DFT results

crystal & space group & case & theory & remark & result & observed \\
\hline
Ti2CN & R-3m & P substituting for C, 1 in 7 & DFT-LDA & - & lattice parameter along the a axis 3.020 angstrom; c lattice constant 14.81 angstrom; mean dopant–neighbour distance over the 6 closest atoms 2.289 angstrom; relative variation of the volume per atom 3.697 % & - \\
triclinic Ti6CN5 & No. 2 & F substitutional on N (site 1 of 3), 1-in-10 replacement & r2SCAN meta-GGA & - & lattice parameter along the a axis 3.021 angstrom; unit-cell parameter b 5.236 angstrom; c lattice constant 7.987 angstrom; mean dopant–neighbour distance over the 6 closest atoms 2.293 angstrom; relative variation of the volume per atom 1.676 % & - \\
rock salt titanium(III) nitride & No. 225 & - & DFT (PBE) & - & lattice parameter along the a axis 4.250 angstrom; D_calc 5.355 g/cm³; mean nearest-neighbour (NN) spacing 2.125 angstrom; mean separation ⟨d⟩ between titanium and its 6 closest neighbors 2.125 angstrom & a = 4.235 Å (powder X-ray diffraction), density 5.43 g/cm³ (theoretical (fully dense) value) \\
Ge2Si & P-1 & - & DFT (PBE) & - & lattice parameter along the a axis 4.004 angstrom; unit-cell parameter b 6.935 angstrom; c lattice constant 10.57 angstrom & - \\
monoclinic GaAlN2 & No. 6 & - & DFT (PBEsol) & - & lattice parameter along the a axis 7.455 angstrom; unit-cell parameter b 3.147 angstrom; c lattice constant 7.457 angstrom & - \\
hexagonal silver monochloride & No. 186 & - & DFT (PBEsol) & - & lattice parameter along the a axis 4.197 angstrom; c lattice constant 6.669 angstrom; D_calc 4.678 g/cm³; mean nearest-neighbour (NN) spacing 2.541 angstrom; minimum nearest-neighbour distance 2.541 angstrom & AgCl (cerargyrite, Fm-3m): density 5.6 g/cm³ \\
orthorhombic Ga4PAs3 & No. 38 & Te substitutional on As (site 1 of 2), -1.5% biaxial strain in the (001) plane, 1/12 doping & DFT (PBEsol) & - & lattice parameter along the a axis 3.905 angstrom; unit-cell parameter b 7.806 angstrom; c lattice constant 11.52 angstrom; mean dopant–neighbour distance over the 4 closest atoms 2.650 angstrom; relative variation of the volume per atom 1.576 % & - \\
Sb2Se2Te & R-3m & under +3% of biaxial strain in the (0001) plane (on the ordered crystal's own axes) & PBE+D3(BJ) & - & lattice parameter along the a axis 4.232 angstrom; c lattice constant 27.96 angstrom & unstrained Sb2Se2Te (tetradymite type, R-3m): a = 4.115 Å \\
monoclinic BaPbSn2F8 & No. 12 & - & rev-vdW-DF2 & - & lattice parameter along the a axis 14.74 angstrom; unit-cell parameter b 4.328 angstrom; c lattice constant 7.271 angstrom; D_calc 5.345 g/cm³; mean nearest-neighbour (NN) spacing 2.299 angstrom; conventional unit cell angle β 100.5 deg & - \\
hexagonal TaSTe & No. 187 & - & rev-vdW-DF2 & - & lattice parameter along the a axis 3.419 angstrom; c lattice constant 13.31 angstrom & - \\
InGaPSb & R3m & - & DFT (PBE) & - & lattice parameter along the a axis 4.286 angstrom; c lattice constant 21.43 angstrom; D_calc 4.929 g/cm³; mean nearest-neighbour (NN) spacing 2.594 angstrom; minimum nearest-neighbour distance 2.558 angstrom & - \\
cubic WMn2Sn & No. 225 & - & DFT (PBE) & - & lattice parameter along the a axis 6.094 angstrom; D_calc 12.10 g/cm³; mean nearest-neighbour (NN) spacing 2.639 angstrom; minimum nearest-neighbour distance 2.639 angstrom & a = 6.317 Å (L21, 298 K) \\
HfZrTi2Se8 & Pmm2 & - & DFT (PBEsol) & - & lattice parameter along the a axis 3.608 angstrom; unit-cell parameter b 5.203 angstrom; c lattice constant 15.85 angstrom & - \\
orthorhombic ZrTiSi4 & No. 38 & - & DFT (PBEsol) & - & lattice parameter along the a axis 3.607 angstrom; unit-cell parameter b 3.593 angstrom; c lattice constant 14.00 angstrom & - \\
trigonal MgZnO2 & No. 156 & In substitutional on Zn (site 1 of 2), 1-in-8 replacement & DFT (PBEsol) & - & lattice parameter along the a axis 3.288 angstrom; c lattice constant 10.42 angstrom; mean dopant–neighbour distance over the 4 closest atoms 2.099 angstrom; relative variation of the volume per atom 2.821 % & - \\
Ga2AlAs3 & P1 & - & DFT (PBE) & - & lattice parameter along the a axis 4.076 angstrom; unit-cell parameter b 7.046 angstrom; c lattice constant 10.76 angstrom & - \\
AlB3P2Sb2 & Cmm2 & - & r2SCAN meta-GGA & - & lattice parameter along the a axis 7.164 angstrom; unit-cell parameter b 7.323 angstrom; c lattice constant 5.197 angstrom & - \\
orthorhombic Mn2PtNi & No. 65 & - & DFT (PBEsol) & - & lattice parameter along the a axis 5.620 angstrom; unit-cell parameter b 6.658 angstrom; c lattice constant 2.841 angstrom; D_calc 11.36 g/cm³; mean nearest-neighbour (NN) spacing 2.600 angstrom; mean separation ⟨d⟩ between manganese and its 12 closest neighbors 2.675 angstrom & - \\
zinc blende ZnS & - & - & DFT (PBEsol) & - & lattice parameter along the a axis 5.359 angstrom & a = 5.41 Å (cubic, 300 K) \\
zinc blende SiGe & No. 216 & - & DFT (PBEsol) & - & lattice parameter along the a axis 5.540 angstrom; D_calc 3.934 g/cm³; mean nearest-neighbour (NN) spacing 2.399 angstrom; minimum pair distance r_min (H atoms omitted) 2.399 angstrom & - \\
orthorhombic WVO4 & No. 65 & - & DFT (PBE) & - & lattice parameter along the a axis 6.640 angstrom; unit-cell parameter b 6.848 angstrom; c lattice constant 2.857 angstrom; D_calc 7.638 g/cm³; mean nearest-neighbour (NN) spacing 1.965 angstrom; minimum nearest-neighbour distance 1.943 angstrom & - \\
CsCl-type LiAg & - & - & DFT (PBE) & - & lattice parameter along the a axis 3.175 angstrom; D_calc 5.957 g/cm³; mean nearest-neighbour (NN) spacing 2.750 angstrom; mean separation ⟨d⟩ between lithium and its 8 closest neighbors 2.750 angstrom & a = 3.168 Å (X-ray diffraction), density 5.99 g/cm³ (CsCl type) \\
monoclinic LaCI & No. 12 & - & PBE+D3(BJ) & - & lattice parameter along the a axis 7.570 angstrom; unit-cell parameter b 4.121 angstrom; c lattice constant 10.71 angstrom; D_calc 5.533 g/cm³; mean nearest-neighbour (NN) spacing 2.358 angstrom; conventional unit cell angle β 93.58 deg & - \\
half-Heusler TiPtGe & - & Cu substitutional on Pt, 1-in-8 replacement & DFT (PBE) & - & lattice parameter along the a axis 5.968 angstrom; mean dopant–neighbour distance over the 8 closest atoms 2.538 angstrom; relative variation of the volume per atom -1.011 % & - \\
InGa2PSb2 & Cm & - & r2SCAN meta-GGA & - & lattice parameter along the a axis 7.429 angstrom; unit-cell parameter b 12.75 angstrom; c lattice constant 4.285 angstrom; D_calc 5.295 g/cm³; mean nearest-neighbour (NN) spacing 2.497 angstrom; mean separation ⟨d⟩ between antimony and its 4 closest neighbors 2.695 angstrom & - \\
Te6O11Br2 & Cmcm & - & r2SCAN+D3(BJ) & - & lattice parameter along the a axis 11.84 angstrom; unit-cell parameter b 6.897 angstrom; c lattice constant 15.56 angstrom & a = 11.816, b = 6.88, c = 15.823 Å (diffraction, on the paper's own axes) \\
cubic Ag5Zn8 & No. 217 & Cd substitutional on Zn (12-fold site), 1-in-16 replacement & DFT (PBEsol) & - & lattice parameter along the a axis 9.275 angstrom; mean dopant–neighbour distance over the 12 closest atoms 2.874 angstrom; relative variation of the volume per atom 1.565 % & - \\
BaSrZr2O6 & P4/mmm & - & DFT (PBEsol) & - & lattice parameter along the a axis 4.162 angstrom; c lattice constant 8.323 angstrom; D_calc 5.798 g/cm³; mean nearest-neighbour (NN) spacing 2.244 angstrom; mean separation ⟨d⟩ between zirconium and its 6 closest neighbors 2.081 angstrom & - \\
rock salt nickelous oxide & - & - & DFT (PBEsol) & doubtful & lattice parameter along the a axis 4.110 angstrom & a = 4.17 Å (rock salt) \\
triclinic sodium manganese(III) oxide & No. 2 & - & DFT (PBEsol) & - & lattice parameter along the a axis 3.181 angstrom; unit-cell parameter b 5.108 angstrom; c lattice constant 5.521 angstrom & - \\
monoclinic Na3Li3Cl4I2 & No. 10 & - & DFT (PBEsol) & - & lattice parameter along the a axis 6.931 angstrom; unit-cell parameter b 3.996 angstrom; c lattice constant 9.692 angstrom; D_calc 3.003 g/cm³; mean nearest-neighbour (NN) spacing 2.721 angstrom; conventional unit cell angle β 90.39 deg & - \\
tetragonal WGeSi & No. 107 & Ga substitutional on Ge, 1-in-9 replacement & DFT (PBE) & - & lattice parameter along the a axis 3.283 angstrom; c lattice constant 8.099 angstrom; mean dopant–neighbour distance over the 10 closest atoms 2.697 angstrom; relative variation of the volume per atom -0.003 % & - \\